First-principles data

Formula  Space group  System  Method  Remark  Result  experiment
Rh4As4Te3S  Cm  on the lattice of Rh4As4Se3S  DFT-PBEsol  without LO-TO splitting  highest zone-center phonon frequency 366 cm⁻¹  -
RuPt5Al6  C2/m  -  DFT-PBEsol  doubtful: it relaxed to a cell whose proportions differ from the given one's by over 8%  bulk modulus 194 GPa  -
titanium palladium silicide TiPd$_3$Si$_8$  No. 221  -  MS-B86bl  -  formation energy -0.09 eV per atom  -
CsAlSeS  No. 40  +0.5% uniaxial strain parallel to [001]  DFT-r2SCAN  -  energy relative to the unstrained cell 0.030 meV/atom; uniaxial stress, positive in tension 0.053 GPa  -
TiPdAu$_2$ intermetallic  No. 59  -  DFT-PBEsol  -  bulk modulus 188 GPa  -
SiC  No. 58  at 6 GPa  Tersoff (force field)  -  volume 10.2 Å³ per atom  SiC (R3m) at ambient pressure: volume 10.33 Å³/atom (diffraction)
lanthanum copper silicide LaCuSi$_3$  No. 107  -  DFT-HSE06  -  calculated band gap 0.00 eV  -
WSSe  No. 160  at 4 GPa  r²SCAN+D3(BJ)  -  lattice constant a 3.204 Å; lattice constant c 18.16 Å; density 9.102 g/cm³; mean distance to the nearest neighbour 2.436 Å; shortest distance from Se to its first shell of neighbours 2.514 Å; longest distance from Se to its first shell of neighbours 2.514 Å  -
3R-MoSSe  No. 160  +1.5% biaxial strain in (0001), no Poisson relaxation  r²SCAN+D3(BJ)  -  mean distance to the nearest neighbour 2.458 Å; shortest distance from Se to its first shell of neighbours 2.531 Å; longest distance from Se to its first shell of neighbours 2.531 Å  -
barium calcium rhodium germanide BaCaRh$_2$Ge$_2$  No. 99  -  DFT-PBEsol  -  volume 23.1 Å³ per atom  -
cesium rubidium telluride Cs$_3$RbTe$_2$  No. 115  -0.75% equibiaxial strain in (001)  DFT-PBEsol  -  energy relative to the unstrained cell 0.381 meV/atom; mean in-plane stress, positive in tension -0.148 GPa  -
cadmium aluminum indium sulfide CdAlInS$_4$  No. 82  -  WC  -  hole mass (harmonic mean over directions) 0.821 m_e  -
NiFeSe2  P-4m2  -  DFT (LDA)  not the ground state  net magnetic moment 0.40 μB per atom  -
Cd$_5$HgSe$_4$Te$_2$  No. 156  +3% uniaxial strain parallel to [11$\bar{2}$0]  rev-vdW-DF2  -  energy relative to the unstrained cell 2.586 meV/atom; uniaxial stress, positive in tension 0.896 GPa  -
L12 Pt$_3$Pd  -  -  DFT-r2SCAN  doubtful  mean Fermi velocity 2.898 10⁵ m/s  -
CoGa2Se4  I-42m  -1.5% biaxial strain in the (001) plane  DFT (LDA)  -  largest spin moment on one atom 2.021 μB  -